Calculated properties

crystal	space group	system	method	remark	result	experiment
(10-10) hexagonal iron germanide surface	-	slab thickness = 15.6 Å	PET-OMat-S (machine-learned potential)	-	surface energy 1.25 J/m²	-
LiNbO3	C2/m	-	GGA-PBE	-	V/N 12.5 A^3/atom	LiNbO3 (R3c): volume 10.55 Å³/atom (diffraction)
HgTe	F-43m	(110) surface, 9.2 Å film	MS2	doubtful: it includes the strain energy of another functional's geometry	surface energy 0.16 J/m²	-
alpha-lithium aluminate	R-3m, #166	-	HSE06@PBE	-	calculated E_g 7.95 eV	-
(11-20) rhombohedral Cd2S3Se2Zn3 surface	R3m, #160	slab thickness = 6.0 Å	GGA-PBEsol	-	calculated E_g 2.10 eV	-
(010) orthorhombic CaO5Ti2 surface	Pmmn, #59	slab thickness = 17.6 Å	HSEsol	-	calculated minimum vertical band gap 4.858 eV	-
4Ha-niobium diselenide	-	atomically thin sheet, 1L nanosheet	PBE+D3(BJ)	-	cleavage energy 0.62 J/m²	-
TiSnSe4	C2/m	sheet, 1 layer	DFT-LDA	-	electronic density of states near the Fermi level (within about 0.2 eV) 0.221 states/eV per atom	-
TaMoC2	Imm2	-	PET-OMAD-S (machine-learned potential)	-	modulus of rigidity (Hill average) 177.6 GPa; E_VRH 445.6 GPa; polycrystalline Poisson's ratio ν (Hill average) 0.254; v_L (polycrystal) 6.802 km s⁻¹; transverse acoustic velocity v_T in polycrystalline form 3.904 km s⁻¹; elastic-constant Debye temperature T_D 585.5 K	-
SnGe2Si3N8	Pm	neutral Ge vacancy (site 2 of 2), 28-atom cell	r²SCAN	-	M_tot per cell 4 μB; maximum atom-resolved spin moment 0.635 μB	-
Ga3As2Sb	Imm2	(010) surface, 12.3 Å film	GGA-PBEsol	-	surface energy 0.69 J/m²	-
tetragonal barium zirconate	I4/mcm, #140	neutral hydrogen interstitial, 30-atom host supercell, chemical potentials taken from the elemental phases	optB88-vdW	doubtful: it includes the strain energy of another functional's geometry	energy of formation 2.29 eV	-
(001) orthorhombic lanthanum gallate surface	Pnma, #62	slab thickness = 8.3 Å	GGA-PBEsol	-	mean nearest-neighbour (NN) spacing 2.023 Å; slab thickness between the outermost nuclei 7.422 Å; minimum atomic pair distance r_min 1.882 Å	-
orthorhombic ordered Ge0.25Si0.75O2	Cmmm, #65	neutral antisite silicon on the germanium sublattice, 48 atoms per supercell	GGA-PBE	-	calculated largest gap near E_F 3.650 eV; calculated E_LUMO − E_HOMO 3.650 eV	-
TiBr3	R-3	-	DFT-LDA	-	net magnetic moment μ 0.25 μB/atom	-
PtSiV	-	(110)-oriented film, thickness: approx. 8 Å, indexing: ordered cell, substitution: Pb for outermost Si	GGA-PBEsol	-	work function Φ 4.46 eV	-
triclinic MoTaW12	P-1, #2	-	SCAN	-	electronic density of states near the Fermi level (within about 0.4 eV) 0.402 states/eV per atom	-
(110) inverse Heusler CoMn2Si surface	-	slab thickness = 6.0 Å	r²SCAN	doubtful	work function Φ 4.61 eV	-
monoclinic ordered GeS0.25Se0.75	Pm, #6	-	rVV10	-	heat of formation -0.30 eV atom⁻¹	-
rhombohedral ordered In0.5Ga0.5As	R3m, #160	-	GGA-PBE	-	heat of formation -0.27 eV atom⁻¹	-
CdI2-type tin diselenide	-	atomically thin sheet, 1L nanosheet	PBE+D3(BJ)	-	EA 5.18 eV	SnSe2 (P-3m1): electron affinity 5.18 eV (n-type)
Ga2Al2AsSb3	Cm	-	GGA-PBEsol	-	transverse acoustic velocity v_T in polycrystalline form 2.585 km s⁻¹; elastic-constant Debye temperature T_D 284.5 K	-
AlGaN2	P4/mmm	-	DFT-LDA	doubtful	orientationally averaged electronic relative permittivity ε_r,∞ 6.555; n_avg (long-wavelength limit, mean over directions) 2.560	Al0.5Ga0.5N (alloy, P63mc): electronic permittivity 4.4 (film, in the basal plane, infrared ellipsometry)
tetragonal AuNi2TiZn2	P4mm, #99	-	PET-OMat-S (machine-learned potential)	-	lowest Γ-point phonon frequency excluding acoustic modes (imaginary reported as negative) 66.59 cm^-1	-
monoclinic NbPdSe6Ta	Cm, #8	atomically thin sheet, 1L nanosheet	PET-OMAD-S (machine-learned potential)	doubtful: it includes the strain energy of another functional's geometry	heat of formation -0.71 eV atom⁻¹	-
cubic iridium monosilicide	P2_13, #198	neutral antisite iridium on the silicon sublattice, 32 atoms per supercell	GGA-PBEsol	-	average nearest-neighbor outward relaxation at the defect site 0.035 Å; largest atomic shift in the host crystal 0.190 Å	-
trigonal MoSSe	P-3m1, #164	atomically thin sheet, 2-layer stack	r²SCAN	-	EA 4.61 eV	-
Sn2SSe3	P-3m1	sheet, 2 layers	PBE+D3(BJ)	-	mean nearest-neighbour (NN) spacing 2.671 Å; separation of the outermost nuclei along the surface normal 9.191 Å; mean interlayer distance 5.976 Å	-
(010) monoclinic ordered PdGe0.5Si0.5 surface	P2_1/m, #11	slab thickness = 3.5 Å	GGA-PBEsol	-	mean nearest-neighbour (NN) spacing 2.385 Å; slab thickness between the outermost nuclei 3.022 Å; minimum atomic pair distance r_min 2.346 Å	-
fluorite-type nickel disilicide	-	substitutional copper on the nickel site, site fraction 1/8	r²SCAN	-	electronic density of states near the Fermi level (within about 0.4 eV) 0.287 states/eV per atom	-
rhombohedral ordered CdS0.5Se0.5	R-3m, #166	-	GGA-PBEsol	-	a-axis length 3.890 Å; cell parameter along the c axis 19.11 Å	-
MgHgS2	R3m	N substituting for S (next to 1 Hg and 3 Mg), under +1.5% of biaxial strain in the (0001) plane ({111} on the underlying cubic axes), 7.14% N	GGA-PBEsol	-	a-axis length 4.158 Å; cell parameter along the c axis 19.14 Å; mean distance between the dopant and its 4 nearest neighbours 2.087 Å; volumetric strain based on volume per atom -1.815 %	-